| Compound | Symmetry | System | Theory | Remark | Result | expt. |
|---|---|---|---|---|---|---|
| rutile FeF₂ | - | - | LDA | in its own antiferromagnetic order | net moment 0.0 μB per atom | FeF2 (amorphous): saturation moment per atom 1.3 μB (film, approximate; saturated at high field, below 21 K, magnetization) |
| BaNiF₄ | Cmc2₁, No. 36 | - | r2SCAN0 | - | volume 14 Å³ per atom | volume 14.59 Å³/atom (296 K, diffraction) |
| LiEuPSe4 | Ama2 | - | AM05 | - | energy of formation -0.9 eV per atom | - |
| Sb₅O₇I | P2₁/c, No. 14 | - | LDA | - | lattice constant a 6.601 Å; lattice constant b 12.308 Å; lattice constant c 13.157 Å; cell angle β 121.38 degrees | - |
| zircon-type YAsO₄ | I4₁/amd, No. 141 | structure from r2SCAN relaxation | LC-ωPBE | - | calculated least direct gap 11.89 eV | - |
| orthorhombic SnSe | Pnma, No. 62 | - | PBE | of the electrons alone, at long wavelengths | refractive index 4.17; birefringence 0.373 | refractive index 3.595 (long-wavelength limit, n infinity) |
| CaZnOS | P6₃mc, No. 186 | - | r2SCAN0 | - | energy of formation -2.1 eV per atom | - |
| Er2CdS4 | Fd-3m | - | optB86b-vdW | - | energy of formation -1.8 eV per atom | - |